Simulation summary

crystal & symmetry & case & theory & cell parameter a [Å] & lattice parameter c [Å] & experiment \\
\hline
ordered Ge₀.₂₅Si₀.₇₅ & R3m & +1% biaxial strain in the (0001) plane ({111} of the parent cubic lattice) & DFT (PBEsol) & 3.927 & 18.90 & - \\
khatyrkite (Al₂Cu) & - & - & DFT (PBE) & 6.056 & 4.885 & a = 6.06, c = 4.876 Å (powder XRD) \\